Simulation summary

Mg2Cu3Zn in P63/mmc | r2SCAN | V/N: 14.4 Å3/atom
YAgSnSb in P4/nmm, (110) surface | r2SCAN | surface energy: 0.83 J m⁻²
(20-1)-oriented CaZn15Si8O40 surface in P1 | r2SCAN | surface energy: 0.69 J m⁻²
rock-salt YTe in Fm-3m | r2SCAN | B_0: 66 GPa; vs measured: bulk modulus = 67 GPa (powder, high-pressure energy-dispersive XRD)
PrIrCl in P-3m1 | r²SCAN+rVV10 | layer exfoliation energy: 15.58 meV/Å^2
ScTa3O9 in C2/c | r²SCAN+rVV10 | ΔE_f: -3.06 eV/atom
Sc24In7AsS48 in R3 | r²SCANh | ΔE_f: -1.81 eV/atom
(100)-oriented B2 HfRu surface in Pm-3m | r2SCAN | work function φ: 3.24 eV